Calculated properties

intermetallic La2NiPdZn in #8 by MACE-MPA-0 (machine-learned potential) => shear modulus (Hill average) 18.24 GPa, Young's modulus (Hill average) 50.06 GPa, energy of mixing from La2Ni2Zn and La2Pd2Zn in the Immm structure 0.801 meV/atom, Poisson's ratio (Hill average) 0.372, longitudinal speed of sound in a polycrystal 3.425 km/s, transverse speed of sound in a polycrystal 1.545 km/s
Hf3SnS8 (hafnium tin sulfide) in #10 by HISS => electron effective mass 0.43 m_e
lithium zirconate (010) surface in #65, 4.7 Å slab by DFT (PBEsol) => surface energy 0.62 J/m2
MgRh2PdB (magnesium rhodium palladium boride) in #123, neutral Mg antisite on the Rh site (Mg_Rh), relative to the pure elements, supercell of 30 atoms by r2SCAN+SOC (remark: doubtful: it includes the strain energy of another functional's geometry) => formation energy -0.51 eV
Ca2MgCu4Ga3 in C222, Au substituting for Cu (site 2 of 3), 1 in 12 by BEEF-vdW => substitution energy -0.47 eV
intermetallic Au2Ag3 in #139, Ni-for-Ag substitution (Ni_Ag) (next to 4 Ag and 8 Au), 1 of 15 replaced by hybrid DFT (HSE06) => density of states within about 0.4 eV of the Fermi level 0.242 states/eV per atom
pyrite-type magnesium peroxide, Ir-for-Mg substitution (Ir_Mg), 1 of 8 replaced by hybrid DFT (HSE06) => calculated widest gap near the Fermi level 2.744 eV, calculated gap between filled and empty levels 0.000 eV, net spin moment of the cell 1 μB, largest spin moment on one atom 0.082 μB [observed: MgO2 (Pa-3): optical gap = 4.41 eV (nanostructure, UV-Vis absorption)]
intermetallic Mg2RhIn in #63 by DFT (r2SCAN) => mean distance from Mg to its 12 nearest neighbours 2.927 Å
Ti6Al2N (titanium aluminum nitride) in #225, neutral vacant Al site (Va_Al), 36-atom supercell by TASK => density of states within about 0.4 eV of the Fermi level 0.918 states/eV per atom
intermetallic TaNb2W8 (110) surface in #12, 9.3 Å slab by DFT (PBEsol) => work function 4.04 eV
GaAlP2 (gallium aluminum phosphide) in #166, (0001) facet, 12.9 Å slab by hybrid DFT (HSE06) => work function 4.57 eV
intermetallic Au3Ag2In2 (110) surface in #12, 7.6 Å slab by DFT (r2SCAN) => work function 4.34 eV